DFT results

Q: What does r²SCAN give for SnCdCuAgSeS$_{3}$ in P1 (-1.5% biaxial strain parallel to (010))?
A: The softest optical mode frequency at q = 0 (negative if unstable) is 41.28 1/cm.

Q: What does GGA-PBEsol give for Cd$_{3}$Be$_{2}$STe$_{4}$ in Imm2?
A: The bulk modulus B$_{0}$ is 50 GPa.

Q: What does r2SCAN-L give for In$_{2}$NAs in Pmc2$_{1}$?
A: The ΔE$_{f}$ is -0.09 eV/atom.

Q: What does r2SCAN+rVV10 give for litharge (PbO) (uniaxial strain ε = +1.6% along [100])?
A: The mean atomic volume is 19.8 Å^3/atom.
Experiment gives unstrained PbO (P4/nmm) a volume of 19.64 Å³/atom (diffraction).